Calculations on a neutral Al vacancy defect (site 1 of 2) in Al2TaNbO8 (Cm) (cell size N_atoms = 36) with r2SCAN+rVV10 yield a net spin magnetisation per cell of 3 Bohr magnetons and a maximum atom-resolved spin moment of 0.717 Bohr magnetons.
Calculations on BaAuIn2Ge (I4mm) with HSE06 yield a near-Fermi-level density of states (DOS, window half-width ≈ 0.2 eV) of 0.256 states/eV per atom.
With LDA, we obtain for a substitutional Ga impurity at the Ta site in TaB2 (P-3m1) (on 1 of 18 sublattice sites) a near-Fermi-level density of states (DOS, window half-width ≈ 0.4 eV) of 0.320 states/eV per atom.
With PET-OMat-S (machine-learned potential), we obtain for Zr6PdIn (I4/mmm) a Voigt–Reuss–Hill shear modulus of 32.33 GPa, a Hill-averaged Young's modulus of 87.12 GPa, a C11 of 108.7 GPa, a C12 of 82.68 GPa, a C13 of 88.12 GPa and a C33 of 127.6 GPa.
Calculations on the (11-20) surface of CoPt2Ni (R-3m) (6.7 Å film) with r2SCAN yield an E_vac − EF of 4.74 eV.
With PBEsol, we obtain for a substitutional Fe impurity at the Ir site in IrCo6 (P-6m2) (Fe doping level: 16.7%) a cell parameter a of 2.523 Å, a cell length c of 27.96 Å, an average distance from the impurity site to the 12 nearest atoms of 2.530 Å and a ΔV_atom/V_atom of -1.233 %.
With PBEsol, we obtain for MgZr2Pd9 (P4/mmm) a near-Fermi-level density of states (DOS, window half-width ≈ 0.4 eV) of 0.540 states/eV per atom.
With PET-MAD-S 1.6 (machine-learned potential), we obtain for a neutral Ba vacancy defect in KBaHgSb (F-43m) (32-atom simulation cell, with respect to the elemental phases) a defect formation energy of 2.81 eV.
With LDA, we obtain for the (101) surface of Hf8Sn (I4/mmm) (7.8 Å film) a near-Fermi-level density of states (DOS, window half-width ≈ 0.2 eV) of 1.337 states/eV per atom.
Calculations on Pd2PtAu7Ag (Cm) with r2SCAN yield a near-Fermi-level density of states (DOS, window half-width ≈ 0.4 eV) of 0.357 states/eV per atom and a ΔE_mix vs. C2/m Pd2Au8Ag and C2/m Pd2Pt8Ag of 9.096 meV/atom.
With r2SCAN, we obtain for a substitutional Mn impurity at the Cu site (site 2 of 2) in CaMg6Cu6 (C2/m) (on 1 of 12 sublattice sites) a near-Fermi-level density of states (DOS, window half-width ≈ 0.4 eV) of 0.419 states/eV per atom, a spin polarization around the Fermi energy of -6.45 %, a net spin magnetisation per cell of 3.701 Bohr magnetons and a maximum atom-resolved spin moment of 4.014 Bohr magnetons.
Calculations on a neutral Mo vacancy defect (site 3 of 4) in Mo4C3 (R3m) (28-atom host supercell, Mo-rich regime) with r2SCAN+SOC (remark: doubtful: it includes the strain energy of another functional's geometry) yield a defect formation energy of 2.40 eV.
With AM05, we obtain for MgScCu4 (F-43m) a near-Fermi-level density of states (DOS, window half-width ≈ 0.4 eV) of 0.506 states/eV per atom.
With r2SCAN+SOC, we obtain for a neutral W vacancy in W2Mo13 (P-1) (30-atom cell, Mo-rich) (remark: doubtful: it includes the strain energy of another functional's geometry) a defect formation energy of 3.21 eV.
With r2SCAN, we obtain for Sc5Fe (C2/m) a near-Fermi-level density of states (DOS, window half-width ≈ 0.2 eV) of 1.055 states/eV per atom.
With r2SCAN, we obtain for the (100) surface of B5P2AsSb2 (C2) (thickness t = 15.3 Å) an IP of 4.90 eV.
With PBEsol+DMFT, we obtain for the (110) surface of NbRh2Al3 (P4/mmm) (thickness t = 6.2 Å) a long-time d-shell moment in the paramagnet (maximum over sites) of 0.372 Bohr magnetons, a largest instantaneous d-shell magnetic moment of 1.790 Bohr magnetons and a quasiparticle mass enhancement of 1.167.
Calculations on the (110) surface of Pb2CdSeTe2 (C2/m) (thickness t = 8.3 Å) with PBEsol yield an IP of 4.73 eV.
Calculations on the (001) surface of Hf2Zn3 (Cmcm) (thickness t = 8.4 Å) with r2SCAN+SOC yield a near-Fermi-level density of states (DOS, window half-width ≈ 0.2 eV) of 0.992 states/eV per atom.
With PBEsol, we obtain for NbMo8 (I4/mmm) a near-Fermi-level density of states (DOS, window half-width ≈ 0.4 eV) of 0.618 states/eV per atom.
With r2SCAN, we obtain for FeSi2 (Cmce) a cell parameter a of 9.814 Å, a b of 7.704 Å and a cell length c of 7.755 Å. In the lab, it shows a = 9.879, b = 7.799, c = 7.839 Å (on the paper's own axes).
Calculations on Hg3Zn3Se3STe2 (Cm) with Stillinger-Weber (force field) yield a bulk modulus of 61 GPa.
With r2SCAN, we obtain for Co2PdNi2 (I4/mmm) a magnetization M of 1.12 Bohr magnetons per atom.
Calculations on Cs4IrSO3 (Cm) with LDA (remark: doubtful: it includes the strain energy of another functional's geometry) yield a ΔE_mix vs. C2/m Cs4IrO4 and C2/m Cs4IrS4 of 26.15 meV/atom.
With PBEsol, we obtain for Pd6BBi2 (Fm-3m) (remark: without LO-TO splitting) a highest-frequency Γ mode without LO–TO splitting of 517 cm^-1.
Calculations on a substitutional In impurity at the Bi site in BaPd4Bi2 (P42/mnm) (on 1 of 8 sublattice sites) with HSE12s yield a near-Fermi-level density of states (DOS, window half-width ≈ 0.4 eV) of 0.429 states/eV per atom.
With TM, we obtain for Pt4SSe6Te (Cm) (remark: doubtful) a near-Fermi-level density of states (DOS, window half-width ≈ 0.4 eV) of 0.235 states/eV per atom.
Calculations on the (11-20) surface of CaCuZnAl (R3m) (8.5 Å film) with r2SCAN+D3(BJ) (remark: doubtful: it includes the strain energy of another functional's geometry) yield a surface formation energy of 1.32 J/m2.
With optPBE-vdW, we obtain for Se substituting for Te (site 1 of 3) in Zn7S4Te3 (R3m) (1 in 9) (remark: doubtful: it includes the strain energy of another functional's geometry) an energy of substitution of -0.75 eV.
Calculations on the (101) surface of Ir2Rh (P4/mmm) (thickness t = 10.5 Å) with SG4 yield a near-Fermi-level density of states (DOS, window half-width ≈ 0.2 eV) of 1.193 states/eV per atom.
Calculations on the (101) surface of Sr2YCu3O6 (P4/mmm) (thickness t = 10.7 Å) with BEEF-vdW (remark: doubtful) yield a near-Fermi-level density of states (DOS, window half-width ≈ 0.2 eV) of 0.307 states/eV per atom.
Calculations on Y4Co4InGa (C2) with HSE06 yield a magnetization M of 0.57 Bohr magnetons per atom.